With PET-OMAD-S (machine-learned potential), we obtain for VWGe$_2$Si$_2$ (space group P4/mmm, No. 123) a B$_0$ of 180 GPa.
With LDA, we obtain for Al5PAs3Sb (space group R3m) a cell volume per atom of 23 Å³ per atom.
With vdW-DF-cx, we obtain for the (100) surface of TiNbO4 (space group Cmmm) (13.2 Å film) a work function of 4.9 eV.
Calculations on a (110)-oriented surface of full-Heusler NbFe$_2$Al (space group Fm-3m, No. 225) (10.5 Å thick layer) with PBE (remark: doubtful) yield a calculated band-gap energy of 0.0 eV.
With PBEsol, we obtain for Mn$_{Ta}$ in Ta$_2$NbC$_3$ (space group P-3m1, No. 164) (1 out of 8) an electronic density of states near the Fermi level (within about 0.4 eV) of 0.384 states/eV per atom, a spin polarization ratio near the Fermi energy of 2.50 %, a total magnetization of the cell of 2.101 Bohr magnetons and a max. atomic spin moment m$_s$ of 2.048 Bohr magnetons.
Calculations on a (10-10)-oriented surface of MnFeTe$_2$ (space group P-3m1, No. 164) (10.6 Å thick layer) with PBEsol yield a magnetic moment of 1.3 Bohr magnetons per atom.
With PBEsol, we obtain for a (100)-oriented surface of monoclinic InGaO$_3$ (6.3 Å thick layer) an IP of 6.8 eV.
Calculations on In$_2$Te$_2$S (space group Cm, No. 8) with PBE yield a cell volume per atom of 35 Å³ per atom.
With LDA, we obtain for a (110)-oriented film of MgO (around 8 angstroms thick, outermost magnesium swapped out for copper) a mean nearest-neighbour distance of 1.866 Å, an out-of-plane distance between the outermost atoms of 6.217 Å and a nearest-neighbour separation between a substitutional atom and the host film of 1.772 Å.
With r²SCAN+D3(BJ), we obtain for Sn$_3$SSe$_5$ (space group Cm, No. 8) a m$_e$* of 0.34 m₀.
Calculations on WN (space group P6$_3$mc, No. 186) with PW91 yield an electronic density of states near the Fermi level (within about 0.4 eV) of 0.654 states/eV per atom.
Calculations on Ta$_2$NbGe$_6$ (space group C222, No. 21) with PBEsol yield an electronic density of states near the Fermi level (within about 0.4 eV) of 0.337 states/eV per atom and a mixing energy relative to TaGe$_2$ and NbGe$_2$ in the P3212 structure of -1.193 meV/atom.
With PET-OMat-S (machine-learned potential), we obtain for Cu$_3$TaSeS$_3$ (space group R3m, No. 160) an isotropic shear modulus μ (Hill approximation) of 23.52 GPa, a Young's modulus E in the Hill approximation of 58.34 GPa, a highest zone-center phonon frequency of the computed cell of 404.6 cm-1, a mixing energy relative to Cu$_3$TaS$_4$ and Cu$_3$TaSe$_4$ in the P-43m structure of -2.341 meV/atom, a VRH Poisson's ratio of 0.240 and a polycrystalline longitudinal elastic wave velocity v$_l$ of 3.619 km s⁻¹.
With PBE0, we obtain for YScInN$_3$ (space group P3m1, No. 156) a calculated max. energy gap near E$_F$ of 2.932 eV and a calculated energy gap between occupied and unoccupied states of 2.932 eV.
With r²SCAN, we obtain for V$_{Cl}^{×}$ (4-fold site) in Ba$_2$BiSbO$_4$Cl$_2$ (space group Amm2, No. 38) (30-atom cell, chemical potentials of the pure elements) a ΔE$_f$ of 4.4 eV.
With r²SCAN+D3(BJ), we obtain for an ultrathin sheet of Hf$_2$TiSe$_6$ (space group C2/m, No. 12) (1L) a CBM depth below vacuum of 5.3 eV.
Calculations on a neutral Cu interstitial in α-cristobalite SiO2 (space group P41212) (24-atom cell) with HSE06 yield a calculated energy gap between occupied and unoccupied states of 0.741 eV, a total magnetization of the cell of 0.981 Bohr magnetons and a max. atomic spin moment m$_s$ of 0.311 Bohr magnetons.
With r²SCAN, we obtain for Pb$_{Ti}$ in TiTaO$_4$ (space group I4$_1$md, No. 109) (1 out of 6) an electronic density of states near the Fermi level (within about 0.4 eV) of 0.178 states/eV per atom, a spin polarization ratio near the Fermi energy of 79.18 %, a total magnetization of the cell of 4 Bohr magnetons and a max. atomic spin moment m$_s$ of 0.608 Bohr magnetons.
With r²SCAN, we obtain for VTaC2 (space group P4/mmm) an electronic density of states near the Fermi level (within about 0.2 eV) of 0.486 states/eV per atom, a mean Fermi speed of 5.396 10⁵ m/s, an isotropic shear modulus μ (Hill approximation) of 230.4 GPa, a Young's modulus E in the Hill approximation of 558.3 GPa, an elastic constant C$_{11}$ of 631.6 GPa and an elastic constant C$_{12}$ of 214.2 GPa.
Calculations on Si$_{Ga}$ in stannite CuZn$_2$GaS$_4$ (1 out of 4) with WC yield a calculated max. energy gap near E$_F$ of 1.321 eV and a calculated energy gap between occupied and unoccupied states of 0.000 eV.
Calculations on a (100)-oriented surface of W$_2$MoSi$_6$ (space group Fmmm, No. 69) (6.8 Å thick layer) with PBEsol yield an electronic density of states near the Fermi level (within about 0.2 eV) of 0.689 states/eV per atom.
Calculations on InAlSO$_2$ (space group P1, No. 1) with PBEsol yield a formation energy from the elements of -1.7 eV/atom.
With PBE, we obtain for Cl$_{S}$ (site 3 of 3) in monoclinic Ga$_2$S$_3$ (1 out of 18) a substitution energy E$_{sub}$ of 0.6 eV.
With RPBE, we obtain for ordered Si$_{0.5}$Ge$_{0.25}$Sn$_{0.25}$ (space group P3m1, No. 156) an electronic density of states near the Fermi level (within about 0.4 eV) of 0.077 states/eV per atom.
Calculations on a (100)-oriented surface of Nb$_2$C (space group Pnma, No. 62) (21.7 Å thick layer) with PBEsol yield a surface energy per unit area of 3.4 J m-2.
With LAK, we obtain for V$_{Sn}^{×}$ in zinc-blende Sn$_{0.5}$Ge$_{0.5}$ (32-atom supercell) an electronic density of states near the Fermi level (within about 0.4 eV) of 0.292 states/eV per atom.
Calculations on Al$_{Si}$ (site 1 of 4) in GeSi$_2$N$_4$ (space group Pm, No. 6) (1 out of 8) with HSE06 (remark: doubtful) yield a total magnetization of the cell of 1 Bohr magnetons.
With LDA, we obtain for SnPtS$_4$ (space group C2/m, No. 12) (remark: doubtful: the gap is so narrow that the bands may be inverted) a m$_e$* of 0.36 m₀.
Calculations on a neutral Si vacancy in β-MoSi2 (space group P6222) (27-atom cell, Si-rich) with r²SCAN yield a ΔE$_f$ of 1.8 eV.
Calculations on reidite (ZrSiO$_4$) with PBE yield a cell volume per atom of 10 Å³ per atom. In the lab, it shows a volume of 10.09 Å³/atom (diffraction).
Calculations on MgCd2Zn3O6 (space group P3m1) with MACE-MPA-0 (machine-learned potential) yield an isotropic shear modulus μ (Hill approximation) of 30.23 GPa, a Young's modulus E in the Hill approximation of 82.70 GPa, an elastic constant C$_{11}$ of 143.0 GPa, an elastic constant C$_{12}$ of 80.92 GPa, an elastic constant C$_{13}$ of 78.53 GPa and an elastic constant C$_{33}$ of 182.0 GPa.
Calculations on a (010)-oriented surface of CoNiGeSi (space group Pmc2$_1$, No. 26) (17.7 Å thick layer) with r²SCAN (remark: doubtful: it includes the strain energy of another functional's geometry) yield a surface energy per unit area of 2.1 J m-2.